Calculated properties

r2SCAN+rVV10 run on ZnHf(BO3)2 in R-3 finished: theoretical electronic band gap = 5.2 eV
HSE06 run on Tl2PdCl6 in Fm-3m finished: theoretical electronic band gap = 1.7 eV
HSE06 run on RbTaB2O6 in Cm finished: theoretical electronic band gap = 5.2 eV
r2SCAN run on LuYRh2 in Amm2 finished: theoretical electronic band gap = 0.0 eV
r2SCAN run on LiAl(SO4)2 in P-4 finished: theoretical electronic band gap = 6.7 eV
r2SCAN+rVV10 run on InGeTe3 in P-31m finished: theoretical electronic band gap = 0.7 eV
r2SCAN run on Na6CdO4 in P63mc finished: theoretical electronic band gap = 1.9 eV
rev-vdW-DF2 run on TlI in Cmcm finished: theoretical electronic band gap = 2.0 eV [experiment: band gap = 2.8 eV]
r2SCAN+rVV10 run on chalcopyrite MgSnP2 finished: theoretical electronic band gap = 1.8 eV
HSE06 run on K2LuF5 in Cmcm finished: theoretical electronic band gap = 8.6 eV
HSE06 run on NaIO3 in R3c finished: theoretical electronic band gap = 4.0 eV
HSE06 run on Ca2Sn in Pnma finished: theoretical electronic band gap = 0.3 eV [experiment: band gap = 0.9 eV (298 K, from conductivity slope or optical absorption edge, not stated which)]
HSE06 run on NaPb2NdS4 in Cmmm (remark: 4f levels left out) finished: theoretical electronic band gap = 1.4 eV
HSE06 run on WS4 in Pmmm finished: theoretical electronic band gap = 1.1 eV
an optimally tuned hybrid with spin-orbit coupling run on Sr2AlSbO6 in I4/mmm finished: theoretical electronic band gap = 5.0 eV
HSE06 run on CsAcSe2 in R-3m finished: theoretical electronic band gap = 3.2 eV
r2SCAN+rVV10 run on LiCuCO3 in Cmcm finished: theoretical electronic band gap = 1.6 eV
HSE06 run on WZ InP finished: theoretical electronic band gap = 1.4 eV [experiment: InP (P63mc): band gap = 1.42 eV (nanostructure, 300 K, photoluminescence)]
DD-r2SCANH with spin-orbit coupling run on Rb2SnBr6 in P-3m1 finished: theoretical electronic band gap = 3.5 eV
HSE06 run on LiMgBN2 in I-4m2 finished: theoretical electronic band gap = 3.8 eV
HSE06 run on Bi2S3 in R-3m finished: theoretical electronic band gap = 1.3 eV [experiment: Bi2S3 (orthorhombic, Pnma): band gap = 1.3 eV]
HSE06 run on Mn3GeTe4 in R-3m finished: theoretical electronic band gap = 1.0 eV
r2SCAN run on Ca2Au2PbBi in P3m1 finished: theoretical electronic band gap = 0.0 eV
HSE06 run on CsNa(N3)2 in R-3m finished: theoretical electronic band gap = 4.9 eV
r2SCAN+rVV10 run on Rb2AgSbI6 in R-3 finished: theoretical electronic band gap = 1.0 eV
HSE06 run on NaVO3 in Cm finished: theoretical electronic band gap = 2.2 eV [experiment: NaVO3 (C2/c): band gap = 3.1 eV (powder, 295 K, diffuse reflectance)]
HSE06 run on KLiO in P4/nmm finished: theoretical electronic band gap = 3.2 eV
GW (G0W0@r2SCAN) run on AgAlS2 in P3m1, start: r²SCAN finished: theoretical electronic band gap = 3.1 eV [experiment: AgAlS2 (I-42d): band gap = 3.13 eV (single crystal, room-temperature gap)]
GW (G0W0@r2SCAN) run on CaSnN2 in R-3m, start: r²SCAN finished: theoretical electronic band gap = 2.8 eV [experiment: band gap = 2.3 eV (UV-vis diffuse reflectance)]
HSE06 run on Pb2ScSbO6 in R3 finished: theoretical electronic band gap = 4.2 eV
HSE06 run on LiBr3·H2O in Cm finished: theoretical electronic band gap = 3.1 eV
HSE06 run on Mg2NF in I41/amd finished: theoretical electronic band gap = 3.7 eV